Q: What does GGA-PBEsol give for CoAg3 in No. 65?
A: The DOS within ~0.2 eV of E_F is 0.795 states/eV per atom, the average Fermi velocity is 4.059 10⁵ m/s, the spin polarization around the Fermi energy is -62.80 % and the largest atomic spin magnetic moment is 1.771 μ_B.

Task: estimate the PBE+D3(BJ) result for In2GaTe2S2 in No. 6 (uniaxial [100] strain of +3%, laterally clamped).
Answer: mean nearest-neighbor separation 2.592 angstrom, minimum first-shell coordination distance d_min of Ga 2.268 angstrom and longest center-to-vertex distance in the Ga coordination polyhedron 3.174 angstrom

Q: What does GGA-PBE give for MgGeN2 in No. 156 (-1.6% [0001] uniaxial strain)?
A: The lattice parameter a is 3.255 angstrom, the c lattice constant is 5.331 angstrom, the mass density is 4.242 g cm⁻³, the mean nearest-neighbor separation is 1.895 angstrom and the average strain perpendicular to the loading direction is 0.324 %.
Experiment gives unstrained MgGeN2 (Pna21) a density of 4.41 g/cm³ (X-ray density, X-ray powder diffraction).

Q: What does LDA give for rock salt ScN in No. 225 (remark: without LO-TO splitting)?
A: The maximum zone-center phonon frequency (no LO-TO splitting) is 314 cm-1.
As measured, ScN (Fm-3m) has a highest zone-centre phonon of 340.7 cm⁻¹ (film, spectroscopic ellipsometry).